hybrid DFT (HSE06) predicts that MoPt2-type VPt2 (Immm) has a cell length a of 2.736 Å, a cell length b of 3.849 Å and a c-axis lattice parameter of 8.338 Å. As measured, it has a = 2.73, b = 3.8, c = 8.323 Å (diffraction, on the paper's own axes).
r²SCAN0 predicts that cubic RbBH4 (F-43m) has a cell length a of 6.923 Å.
BLYP gives C15 LuFe2 (Fd-3m) a cell length a of 7.232 Å. Experiment gives it a = 7.217 Å (MgCu2 type).
DFT (r2SCAN) predicts that HoIr2 (Fd-3m) has a cell length a of 7.510 Å. In experiments on HoIr2 (Fd-3m), a = 7.49 Å (C15 Cu2Mg type).
B3LYP gives LiAl(PO4)(OH) (P-1) a cell length a of 5.066 Å, a cell length b of 5.222 Å, a c-axis lattice parameter of 7.112 Å, an interaxial angle alpha of 106.59 degrees, a β angle of 109.38 degrees and a γ of 97.74 degrees. When LiAl(PO4)(OH) (P-1) is measured, a = 5.18, b = 7.15, c = 5.04 Å (triclinic montebrasite, structure determination from earlier work, on the paper's own axes).
RPBE predicts that Ag2Nb(S2)(P2S6) (Pnma) (remark: it relaxed far from the starting structure) has a cell length a of 14.370 Å, a cell length b of 27.168 Å and a c-axis lattice parameter of 7.230 Å. Measurements on it find a = 12.219, b = 26.372, c = 6.752 Å (diffraction, on the paper's own axes).
rev-vdW-DF2 gives alpha-MgH$_2$ (P4$_2$/mnm, No. 136) a cell length a of 4.508 Å and a c-axis lattice parameter of 3.005 Å. Experimentally, MgH2 (P42/mnm) has a = 4.501, c = 3.01 Å (α, rutile).
AM05 predicts that Ni (Fm-3m) has a cell length a of 3.461 Å. In the lab, Ni (Fm-3m) shows a = 3.524 Å (fcc, 298 K).
r²SCAN-L predicts that monoclinic ZnAs$_2$ has a cell length a of 9.337 Å, a cell length b of 7.746 Å, a c-axis lattice parameter of 8.078 Å and a β angle of 102.49 degrees. When it is measured, a = 9.287, b = 7.691, c = 8.01 Å (X-ray diffraction, on the paper's own axes).
B3LYP gives farringtonite Mg$_3$(PO$_4$)$_2$ (P2$_1$/c, No. 14) a cell length a of 5.094 Å, a cell length b of 8.290 Å, a c-axis lattice parameter of 8.898 Å and a β angle of 120.11 degrees. Measurements on it find a = 7.604, b = 8.239, c = 5.079 Å (farringtonite, Mg3(PO4)2-I, 298 K, P21/n setting, powder XRD, on the paper's own axes).
vdW-DF-cx gives Th3P4-type Nd$_3$Te$_4$ a cell length a of 9.418 Å. When it is measured, a = 9.43 Å (diffraction).
r²SCAN+rVV10 gives La$_3$Ni (Pnma, No. 62) a cell length a of 7.011 Å, a cell length b of 10.107 Å and a c-axis lattice parameter of 6.645 Å.
optB86b-vdW predicts that Ca2MgSi2O7 (P-421m) has a cell length a of 7.835 Å and a c-axis lattice parameter of 4.994 Å. Experiment gives it a = 7.835, c = 5.009 Å (akermanite).
LAK gives IrGe (Pnma, No. 62) a cell length a of 5.633 Å, a cell length b of 3.609 Å and a c-axis lattice parameter of 6.358 Å. Experiment gives IrGe (Pnma) a = 5.6, b = 3.494, c = 6.287 Å (295 K, powder X-ray diffraction, on the paper's own axes).
MS2 predicts that Ti4Ni2O (Fd-3m) has a cell length a of 11.258 Å. When it is measured, a = 11.3 Å (E9_3).
DFT-PBEsol predicts that Sr2InNbO6 (P21/c) has a cell length a of 5.702 Å, a cell length b of 5.761 Å, a c-axis lattice parameter of 9.900 Å and a β angle of 125.26 degrees. Experimentally, it has a = 5.733, b = 5.748 Å (X-ray powder diffraction, on the paper's own axes).
DFT-PBEsol predicts that PdPb$_2$ (I4/mcm, No. 140) has a cell length a of 6.874 Å and a c-axis lattice parameter of 5.819 Å. As measured, PdPb2 (I4/mcm) has a = 6.849, c = 5.833 Å (CuAl2 type, X-ray diffraction).
r²SCAN+D3 gives half-Heusler HfPdSn (F-43m) a cell length a of 6.296 Å. When it is measured, a = 6.299 Å (diffraction).
LAK gives half-Heusler LiZnN a cell length a of 4.924 Å. When it is measured, a = 4.877 Å (fluorite type).
PBE0 gives β-NaFeO2-type LiGaS$_2$ a cell length a of 6.555 Å, a cell length b of 7.880 Å and a c-axis lattice parameter of 6.232 Å. Experimentally, it has a = 6.516, b = 7.864, c = 6.221 Å (powder X-ray diffraction, on the paper's own axes).
optB86b-vdW gives CsInCl$_3$ (I4/m, No. 87) a cell length a of 16.912 Å and a c-axis lattice parameter of 11.015 Å.
DFT (LDA) gives Cu2MnAl Heusler alloy (Fm-3m) a cell length a of 5.762 Å. Measurements on it find a = 5.91 Å (Fe3Si type (L2_1)).
DFT-PBE predicts that cubic Laves phase LaRh$_2$ has a cell length a of 7.698 Å. When LaRh2 (Fd-3m) is measured, a = 7.628 Å (diffraction).
r²SCAN+D3 gives YFe3 (R-3m) a cell length a of 5.158 Å and a c-axis lattice parameter of 24.258 Å. As measured, YFe3 (R-3m) has a = 5.133, c = 24.6 Å (PuNi3 type).